First-principles data

Task: estimate the PBE+D3(BJ) result for In2TeSe (R3m, no. 160).
Answer: volume 31.8 Å³/atom

Task: estimate the r2SCAN result for a sheet of ZnSnCl6.
Answer: calculated band gap 3.63 eV

Q: What does PBEsol give for wurtzite SiGe (+1.2% [11-20] uniaxial strain)?
A: The lowest optical phonon at the zone centre (negative if imaginary) is 66.95 cm⁻¹.

Task: estimate the PBEsol result for wurtzite ZnO (P63mc).
Answer: lattice constant a 3.231 Å, lattice constant c 5.216 Å, density 5.730 g/cm³, mean distance to the nearest neighbour 1.970 Å, shortest distance from Zn to its first shell of neighbours 1.970 Å and longest distance from Zn to its first shell of neighbours 1.977 Å
As measured, it has a = 3.249, c = 5.207 Å (wurtzite, 300 K) and a density of 5.68 g/cm³ (hexagonal (6mm), single crystal).

Q: What does r²SCAN+D3(BJ) give for AlGaMgO4 (R3m, no. 160) (-1.2% (11-20) biaxial strain)?
A: The calculated smallest direct gap is 3.716 eV.

Q: What does PBEsol give for hexagonal close-packed Y?
A: The volume is 31.4 Å³/atom.
Experiment gives Y (P63/mmc) a volume of 33.01 Å³/atom (diffraction).

Q: What does PBE give for rutile TiO2 (P42/mnm) (at 2.5 GPa)?
A: The volume is 10.6 Å³/atom.
Measurements on TiO2 (P42/mnm) at ambient pressure find a volume of 10.39 Å³/atom (300 K, diffraction).

Task: estimate the PBEsol result for Ga2AlNAs2 (P3m1, no. 156) (remark: without LO-TO splitting).
Answer: top optical phonon 670 cm-1

Task: estimate the WC result for LuIn3 (Pm-3m) (on the lattice of LaIn3) (remark: doubtful).
Answer: density of states within about 0.2 eV of the Fermi level 0.402 states/eV per atom and mean Fermi velocity 8.130 10⁵ m/s

Q: What does LDA give for MoPt (P-6m2, no. 187)?
A: The density of states within about 0.2 eV of the Fermi level is 0.752 states/eV per atom and the mean Fermi velocity is 5.716 10⁵ m/s.

Q: What does LDA give for AsTaO4 (Cmmm, no. 65) (same cell size and shape as SbTaO4)?
A: The calculated band gap is 1.36 eV.

Q: What does LDA give for HfCrSb2 (P-3m1, no. 164) (+1% (0001) biaxial strain)?
A: The net moment is 0.00 μB/atom.

Q: What does GFN1-xTB (tight binding) give for WMoS2Se2 (P-6m2, no. 187) (-1% [1-100] uniaxial strain) (remark: without LO-TO splitting)?
A: The top optical phonon is 439 cm-1.

Q: What does PBEsol give for YAlO3 (R-3c, no. 167)?
A: The density is 5.433 g/cm³, the mean distance to the nearest neighbour is 1.954 Å, the lattice constant a is 5.251 Å, the lattice constant c is 12.59 Å and the shortest distance from Al to another atom is 1.886 Å.
In experiments on YAlO3 (perovskite, Pnma), the density is 5.35 g/cm³ (from unit-cell volume).

Task: estimate the PET-OMAD-S (machine-learned potential) result for TaSi7C8 (P3m1).
Answer: volume 10.8 Å³/atom

Task: estimate the r2SCAN result for Sn2Ge3Pb7 (P3m1, no. 156).
Answer: energy of formation 0.22 eV/atom